{"formula": "Ti", "sg": "Fm-3m", "case": "(111) surface, 19.0 Å film", "experiment": "Ti (P63/mmc): work function = 4.09 eV (thermionic emission)", "xc": "DFT-PBE", "WF [eV]": 4.47}
{"formula": "Sc3In", "sg": "Pm-3m", "case": "(111) surface, 7.7 Å film", "xc": "DFT-PBEsol", "surface energy σ [J/m2]": 1.29}
{"formula": "monoclinic ordered RuGe₀.₅Si₀.₅", "sg": "No. 4", "xc": "DFT-PBEsol", "enthalpy of formation [eV/atom]": -0.49}
{"formula": "monoclinic ordered GeS₀.₂Te₀.₈", "sg": "No. 8", "case": "(010) slab, 8.3-Å-thick slab", "xc": "PET-OMat-S (machine-learned potential)", "surface energy σ [J/m2]": 0.21}
{"formula": "trigonal SnGa₂CdO₆", "sg": "No. 164", "case": "neutral oxygen-site vacancy (next to 3 Sn), 30-atom supercell, referenced to the pure elements", "xc": "DFT-PBE", "remark": "doubtful: it includes the strain energy of another functional's geometry", "defect formation energy [eV]": 3.17}
{"formula": "trigonal elemental sulfur", "sg": "No. 152", "case": "substitutional antimony atom, site fraction 1/27", "xc": "DFT-PBE", "substitution energy [eV]": 0.46}
{"formula": "Nb2W2S5Te3", "sg": "Cm", "xc": "DFT (LDA)", "remark": "doubtful", "density of states within about 0.4 eV of the Fermi energy [states/eV per atom]": 0.471}
{"formula": "monoclinic Ti₂LaKO₆", "sg": "No. 8", "case": "neutral titanium-site vacancy (site 1 of 2), 30 atoms/cell", "xc": "DFT-PBE", "total spin moment m_s of the cell [μ_B]": 4, "highest spin magnetic moment among all atomic sites [μ_B]": 0.610}
{"formula": "PaSO", "sg": "F-43m", "case": "(110) surface, 4.2 Å film", "xc": "DFT-PBEsol", "surface energy σ [J/m2]": -0.09}
{"formula": "monoclinic Zn₂CdMgO₄", "sg": "No. 8", "xc": "HSE06@PBE", "calculated energy band gap [eV]": 2.33}
{"formula": "rhombohedral Ti₃WC₄", "sg": "No. 166", "case": "neutral carbon-site vacancy (next to 6 Ti), 32 atoms/cell", "xc": "DFT-PBEsol", "avg. 1NN radial relaxation around the defect (+ outward, − inward) [Å]": 0.075, "maximum host-atom displacement Δr_max [Å]": 0.088}
{"formula": "tetragonal ordered ZnSe₀.₈Te₀.₂", "sg": "No. 119", "case": "(100) slab, 8.3-Å-thick slab", "xc": "DFT-PBE", "surface energy σ [J/m2]": 0.28}
{"formula": "hexagonal Ni₂Co₃Gd", "sg": "No. 191", "xc": "DFT (r2SCAN)", "remark": "doubtful: it includes the strain energy of another functional's geometry", "enthalpy of formation [eV/atom]": -0.10}
{"formula": "tetragonal CoSc₂", "sg": "No. 140", "experiment": "formation enthalpy = -80.2 kJ/mol (give or take 0.02, by direct synthesis calorimetry)", "xc": "DFT-PBE", "enthalpy of formation [eV/atom]": -0.25}
{"formula": "orthorhombic Cu₃AsS₄", "sg": "No. 31", "case": "chlorine at the sulfur position (site 2 of 3), site fraction 1/16", "experiment": "undoped Cu3AsS4 (Pmn21): band gap = 1.24 eV", "xc": "PBE+D3", "calculated width of the largest electronic gap close to E_F [eV]": 1.033, "calculated occupied-unoccupied gap [eV]": 0.000}
{"formula": "CuPt-ordered GaP₀.₅As₀.₅", "sg": "No. 160", "case": "neutral phosphorus-on-gallium antisite (next to 1 Ga and 3 P), 28 atoms/cell", "experiment": "undoped GaP0.5As0.5 (alloy, F-43m): band gap = 2.05 eV", "xc": "HSE06@PBE", "calculated width of the largest electronic gap close to E_F [eV]": 0.387, "calculated occupied-unoccupied gap [eV]": 0.387}
{"formula": "hexagonal ordered NiAs₀.₅Sb₀.₅", "sg": "No. 187", "case": "neutral nickel-site vacancy, 32 atoms/cell", "xc": "DFT-PBEsol", "density of states within about 0.4 eV of the Fermi energy [states/eV per atom]": 0.600}
{"formula": "Ga3PAs2", "sg": "Imm2", "xc": "PET-MAD-S 1.6 (machine-learned potential)", "enthalpy of formation [eV/atom]": -0.46}
{"formula": "cubic AgRbCsSbCl₆", "sg": "No. 216", "xc": "DFT (r2SCAN)", "enthalpy of formation [eV/atom]": -1.48}
{"formula": "2H-tungsten(IV) selenide", "sg": "No. 194", "case": "neutral copper interstitial defect, 24 atoms/cell", "xc": "PBE+D3(BJ)", "maximum host-atom displacement Δr_max [Å]": 0.212}
{"formula": "orthorhombic Ga₃As₂Sb", "sg": "No. 44", "case": "(010) slab, 18.8-Å-thick slab", "xc": "DFT-PBE", "calculated min. direct gap [eV]": 0.379}
{"formula": "TiAl", "sg": "Pmmm", "case": "(110) surface, 9.5 Å film", "xc": "DFT-PBE", "WF [eV]": 4.28}
{"formula": "orthorhombic ordered In₀.₅Ga₀.₅P", "sg": "No. 31", "case": "(100) slab, 6.0-Å-thick slab", "xc": "DFT-PBEsol", "IP [eV]": 5.54}
{"formula": "orthorhombic ditantalum pentoxide", "sg": "No. 55", "case": "nitrogen at the oxygen position (site 1 of 3), site fraction 1/20", "xc": "DFT-PBE", "total spin moment m_s of the cell [μ_B]": 1, "highest spin magnetic moment among all atomic sites [μ_B]": 0.801}